| Crystal | Symmetry | Case | Method | Remark | Result | lab value |
|---|---|---|---|---|---|---|
| indium mononitride | F-43m | biaxial ε∥ = -1.6%, (001) plane | GFN1-xTB (tight binding) | without LO-TO splitting | highest-frequency Γ mode without LO–TO splitting 432 1/cm | InN (F-43m): highest zone-centre phonon = 457 cm⁻¹ (film, Raman scattering) |
| BN | F-43m | -1.2% uniaxial strain along [110] | HSE06 | - | calculated direct band gap 10.39 eV | BN (hexagonal (layered), P63/mmc): smallest direct gap = 6.42 eV (film, 300 K, photocurrent excitation spectroscopy) |